Calculated properties

crystal & symmetry & case & functional & remark & result & experiment \\
\hline
CuPt-ordered InGaSb$_2$ & - & - & PBEsol & - & length of lattice vector a 4.467 Å; cell length c 21.93 Å; mass density 5.628 g/cm3; mean NN distance 2.693 Å; smallest first-neighbour distance of gallium 2.646 Å; first-shell Ga bond distance (max.) 2.705 Å & - \\
ZnSnO$_2$ & P4mm & - & revPBE+D3(BJ) & - & harmonic average of the effective mass of holes over crystal directions 1.049 m₀ & - \\
Heusler VMn$_2$Al & - & - & PBEsol & doubtful & density of electronic states g(E) within roughly 0.2 eV on either side of the Fermi level 0.716 states/eV per atom; ⟨v$_F$⟩ 2.227 10⁵ m/s; spin polarization ratio near the Fermi energy -91.20 %; polycrystalline shear modulus in the Voigt-Reuss-Hill approximation 110.0 GPa; E$_{VRH}$ 280.4 GPa; second-order elastic constant C$_{11}$ 318.8 GPa & - \\
Li$_2$MgNb$_2$O$_7$ & I4/mmm & - & PBE & - & calculated min. direct gap 2.102 eV & - \\
Fe$_3$CoB$_4$ & Pm & - & PW91 & - & magnetization M 0.4 μB/atom & - \\
Nb2O5 & Pmm2 & +4.5% biaxial strain in the (001) plane & PBE & - & average volume per atom 13 A^3/atom & unstrained Nb2O5 (C2/c): volume 11.91 Å³/atom (diffraction) \\
Ba$_3$TaTi$_2$O$_9$ & Cmmm & - & WC & - & density of electronic states g(E) within roughly 0.4 eV on either side of the Fermi level 0.187 states/eV per atom & - \\
Li4GeSiS6 & Cm & - & HSEsol & - & calculated band gap E$_g$ 3.3 eV & - \\
AgTaO$_3$ & R$\bar{3}$c & uniaxial strain ε = +0.75% along [0001] & LDA (VWN) & - & calculated min. direct gap 1.795 eV & - \\
B$_6$N$_5$P & Cm & biaxially strained by -2% in the (010) plane & AM05 & - & calculated min. direct gap 2.232 eV & - \\
Ca2SeSO6 & Pmn2_1 & +2.4% biaxial strain in the (001) plane & HSE06@PBE & - & calculated band gap E$_g$ 5.8 eV & - \\
Pb2TiSnO6 & Fm-3m & -1% uniaxial strain along [110] & PET-MAD-S 1.6 (machine-learned potential) & - & average volume per atom 13 A^3/atom & - \\
CdZnS$_2$ & P3m1 & uniaxially strained by +2% along [0001], zero transverse strain & PBEsol & without LO-TO splitting & highest optical phonon frequency at Γ 312 1/cm & - \\
CdZn$_3$S$_3$Se & R3m & uniaxially strained by -1.5% along [0001], zero transverse strain & PBEsol & - & lowest optical-branch frequency at the BZ center (negative for an imaginary mode) 58.38 1/cm; mean electronic dielectric constant ε$_∞$ 6.493; zero-frequency electronic refractive index (directional average) 2.548 & - \\
chalcopyrite ZnSnAs$_2$ & - & - & PBEsol & doubtful & second-order elastic constant C$_{44}$ 38.27 GPa; Poisson's ratio from the Hill-averaged bulk and shear moduli 0.293; longitudinal wave velocity of the polycrystalline aggregate 4.260 km s⁻¹; polycrystalline transverse sound velocity 2.305 km s⁻¹; θ$_D$ from elastic constants 261.6 K & transverse speed of sound 2.49 km/s, Debye temperature 270 K (from elastic constants) \\
TaW$_2$CN$_2$ & Amm2 & - & PBEsol & - & density of electronic states g(E) within roughly 0.2 eV on either side of the Fermi level 0.328 states/eV per atom & - \\